DFT results

scandium oxybromide (space group C2/m) by r2SCAN+D3(BJ) => volumetric mass density 3.976 g cm⁻³, mean nearest-neighbour (NN) spacing 2.331 angstrom, a-axis lattice constant 17.84 angstrom, b 3.749 angstrom, unit-cell edge length c 7.049 angstrom, angle between the a and c axes of the conventional cell 93.54 deg
Ca2Cd2SiGe (space group Imma) by r²SCAN => volumetric mass density 4.787 g cm⁻³, mean nearest-neighbour (NN) spacing 2.901 angstrom, a-axis lattice constant 6.203 angstrom, b 6.204 angstrom, unit-cell edge length c 14.63 angstrom, average bond length from Ge to its 9 closest atoms 3.014 angstrom
CuZn2Ge (space group P63/mmc) by r²SCAN => volumetric mass density 7.345 g cm⁻³, mean nearest-neighbour (NN) spacing 2.487 angstrom, a-axis lattice constant 4.185 angstrom, unit-cell edge length c 7.959 angstrom, average nearest-neighbor distance at the 11-coordinate Cu site 2.653 angstrom
MgYAuGa (space group F-43m), -1% uniaxial strain along [110] by r²SCAN => volumetric mass density 7.781 g cm⁻³, mean nearest-neighbour (NN) spacing 2.960 angstrom, shortest Y–neighbor distance in the first coordination shell 2.969 angstrom, first-shell Y bond distance (max.) 2.981 angstrom, ⟨ε$_⊥$⟩ 0.319 %
Co4N (space group Pm-3m), +0.8% biaxial strain in the (001) plane by r²SCAN => volumetric mass density 8.069 g cm⁻³, mean nearest-neighbour (NN) spacing 2.009 angstrom, shortest Co–neighbor distance in the first coordination shell 1.843 angstrom, first-shell Co bond distance (max.) 2.640 angstrom, strain perpendicular to the (001) plane -0.483 %
KLiCdS2 (space group P2/c) by r²SCAN => volumetric mass density 2.820 g cm⁻³, mean nearest-neighbour (NN) spacing 2.498 angstrom, a-axis lattice constant 7.209 angstrom, unit-cell edge length c 6.647 angstrom, angle between the a and c axes of the conventional cell 104.5 deg
GeNiRuSiSr (space group C222$_1$) by r²SCAN => volumetric mass density 6.413 g cm⁻³, mean nearest-neighbour (NN) spacing 2.514 angstrom, a-axis lattice constant 5.727 angstrom, b 10.99 angstrom, unit-cell edge length c 5.727 angstrom, average bond length from Ge to its 4 closest atoms 2.416 angstrom
BiOPPb$_4$ (space group I4mm) by r²SCAN => volumetric mass density 9.238 g cm⁻³, mean nearest-neighbour (NN) spacing 2.617 angstrom, a-axis lattice constant 4.810 angstrom, unit-cell edge length c 16.85 angstrom, mean distance between the Pb site and its first-shell neighbors 2.472 angstrom
Cu2Ga (space group P-3m1) by r²SCAN => volumetric mass density 8.725 g cm⁻³, mean nearest-neighbour (NN) spacing 2.476 angstrom, a-axis lattice constant 4.130 angstrom, unit-cell edge length c 5.072 angstrom, average nearest-neighbor distance at the 14-coordinate Ga site 2.718 angstrom
Al4SnSiTe2 (space group I-4) by r²SCAN => volumetric mass density 3.736 g cm⁻³, mean nearest-neighbour (NN) spacing 2.546 angstrom, a-axis lattice constant 6.087 angstrom, unit-cell edge length c 12.23 angstrom, average nearest-neighbor distance at the 4-coordinate Te site 2.758 angstrom
Heusler Pd$_2$SnY by r²SCAN => volumetric mass density 9.075 g cm⁻³, mean nearest-neighbour (NN) spacing 2.923 angstrom, a-axis lattice constant 6.751 angstrom, average nearest-neighbor distance at the 14-coordinate Pd site 3.117 angstrom; vs experimental value: a = 6.716 Å (polycrystal, powder X-ray diffraction)
Fe$_2$Ni (space group Cmmm) by GGA-PBEsol => volumetric mass density 8.681 g cm⁻³, mean nearest-neighbour (NN) spacing 2.445 angstrom, a-axis lattice constant 3.410 angstrom, b 10.74 angstrom, unit-cell edge length c 3.561 angstrom, average nearest-neighbor distance at the 8-coordinate Ni site 2.465 angstrom
Pb3ZnSn2Te6 (space group Amm2) by r²SCAN => volumetric mass density 7.143 g cm⁻³, mean nearest-neighbour (NN) spacing 3.001 angstrom, a-axis lattice constant 6.415 angstrom, b 6.440 angstrom, unit-cell edge length c 19.02 angstrom, average nearest-neighbor distance at the 6-coordinate Zn site 3.051 angstrom
AgTl2GaF6 (space group P-3m1) by r²SCAN => volumetric mass density 6.343 g cm⁻³, mean nearest-neighbour (NN) spacing 2.145 angstrom, a-axis lattice constant 5.919 angstrom, unit-cell edge length c 6.043 angstrom, average nearest-neighbor distance at the 6-coordinate Ag site 2.467 angstrom
CuHgLiPbTe$_4$ (space group I-4) by r²SCAN => volumetric mass density 6.316 g cm⁻³, mean nearest-neighbour (NN) spacing 2.668 angstrom, a-axis lattice constant 6.463 angstrom, unit-cell edge length c 12.45 angstrom, average bond length from Cu to its 4 closest atoms 2.564 angstrom, average bond length from Li to its 4 closest atoms 2.750 angstrom
CdSn4S2Se3 (space group R3m) by r²SCAN => volumetric mass density 4.214 g cm⁻³, mean nearest-neighbour (NN) spacing 2.667 angstrom, a-axis lattice constant 3.980 angstrom, unit-cell edge length c 76.53 angstrom, average nearest-neighbor distance at the 4-coordinate Sn site 3.039 angstrom
TiPdSi (space group P-6m2) by r²SCAN => volumetric mass density 6.896 g cm⁻³, mean nearest-neighbour (NN) spacing 2.553 angstrom, a-axis lattice constant 4.192 angstrom, unit-cell edge length c 2.885 angstrom, average nearest-neighbor distance at the 14-coordinate Ti site 2.827 angstrom
AgAlCuS$_4$Sc (space group I-4) by r²SCAN => volumetric mass density 3.682 g cm⁻³, mean nearest-neighbour (NN) spacing 2.329 angstrom, a-axis lattice constant 5.597 angstrom, unit-cell edge length c 10.70 angstrom, average bond length from Al to its 4 closest atoms 2.265 angstrom, average bond length from Sc to its 4 closest atoms 2.472 angstrom
Nb2TiNi (space group P4mm) by GGA-PBEsol => volumetric mass density 7.847 g cm⁻³, mean nearest-neighbour (NN) spacing 2.632 angstrom, a-axis lattice constant 2.798 angstrom, unit-cell edge length c 7.901 angstrom, average nearest-neighbor distance at the 13-coordinate Nb site 2.946 angstrom
Se$_3$SnTeZr (space group P3m1) by r2SCAN+rVV10 => volumetric mass density 5.772 g cm⁻³, mean nearest-neighbour (NN) spacing 2.747 angstrom, a-axis lattice constant 3.868 angstrom, unit-cell edge length c 12.75 angstrom, average nearest-neighbor distance at the 6-coordinate Sn site 2.811 angstrom
AlCoMn$_2$ (space group F-43m), biaxially strained by -1.5% in the (110) plane by r²SCAN (remark: doubtful: the run may have ended in a false, metastable or unconverged electronic or spin state) => volumetric mass density 6.441 g cm⁻³, mean nearest-neighbour (NN) spacing 2.515 angstrom, shortest Mn–neighbor distance in the first coordination shell 2.511 angstrom, first-shell Mn bond distance (max.) 2.570 angstrom
InNi$_2$Y (space group P6$_3$/mmc) by r²SCAN => volumetric mass density 7.568 g cm⁻³, mean nearest-neighbour (NN) spacing 2.663 angstrom, a-axis lattice constant 4.366 angstrom, unit-cell edge length c 8.537 angstrom, average nearest-neighbor distance at the 6-coordinate In site 2.611 angstrom
Sn4GeSe6 (space group C2/m) by r²SCAN => volumetric mass density 5.779 g cm⁻³, mean nearest-neighbour (NN) spacing 2.827 angstrom, a-axis lattice constant 7.160 angstrom, b 12.18 angstrom, unit-cell edge length c 7.131 angstrom, angle between the a and c axes of the conventional cell 109.2 deg
AlIn3Ge2S2 (space group C2) by HSE => volumetric mass density 4.584 g cm⁻³, mean nearest-neighbour (NN) spacing 2.471 angstrom, a-axis lattice constant 13.35 angstrom, b 5.976 angstrom, unit-cell edge length c 5.827 angstrom, angle between the a and c axes of the conventional cell 115.1 deg
Al$_2$CuW (space group P4/mmm) by r²SCAN => volumetric mass density 8.979 g cm⁻³, mean nearest-neighbour (NN) spacing 2.669 angstrom, a-axis lattice constant 3.925 angstrom, unit-cell edge length c 3.616 angstrom, average nearest-neighbor distance at the 12-coordinate W site 2.704 angstrom
Ba5AsP7 (space group Cm) by r²SCAN => volumetric mass density 4.112 g cm⁻³, mean nearest-neighbour (NN) spacing 2.596 angstrom, a-axis lattice constant 7.672 angstrom, b 13.09 angstrom, unit-cell edge length c 8.271 angstrom, angle between the a and c axes of the conventional cell 107.9 deg
Al$_2$As$_3$B$_2$N (space group Cm) by r²SCAN => volumetric mass density 4.044 g cm⁻³, mean nearest-neighbour (NN) spacing 1.901 angstrom, a-axis lattice constant 12.31 angstrom, b 3.475 angstrom, unit-cell edge length c 6.451 angstrom, angle between the a and c axes of the conventional cell 110.7 deg
indium oxide (space group R3m) by r²SCAN => volumetric mass density 6.869 g cm⁻³, mean nearest-neighbour (NN) spacing 2.123 angstrom, a-axis lattice constant 3.507 angstrom, unit-cell edge length c 18.91 angstrom, mean distance between the In site and its first-shell neighbors 2.176 angstrom; vs experimental value: In2O3 (cubic, Ia-3): density = 7.18 g/cm³ (298 K)
Au$_3$O (space group P-31m) by r²SCAN => volumetric mass density 16.00 g cm⁻³, mean nearest-neighbour (NN) spacing 2.353 angstrom, a-axis lattice constant 5.416 angstrom, unit-cell edge length c 4.958 angstrom, average nearest-neighbor distance at the 2-coordinate Au site 2.353 angstrom
CsRhSe$_2$ (space group P-3m1) by r²SCAN => volumetric mass density 6.318 g cm⁻³, mean nearest-neighbour (NN) spacing 2.797 angstrom, a-axis lattice constant 3.887 angstrom, unit-cell edge length c 7.910 angstrom, average nearest-neighbor distance at the 8-coordinate Cs site 3.636 angstrom
Cd$_2$CuPt$_3$ (space group P-3m1) by r²SCAN => volumetric mass density 15.19 g cm⁻³, mean nearest-neighbour (NN) spacing 2.730 angstrom, a-axis lattice constant 2.881 angstrom, unit-cell edge length c 13.29 angstrom, average nearest-neighbor distance at the 12-coordinate Cd site 2.866 angstrom
CNb$_2$Pb (space group P6$_3$/mmc) by r²SCAN => volumetric mass density 10.16 g cm⁻³, mean nearest-neighbour (NN) spacing 2.419 angstrom, a-axis lattice constant 3.307 angstrom, unit-cell edge length c 13.98 angstrom, average nearest-neighbor distance at the 12-coordinate Pb site 3.183 angstrom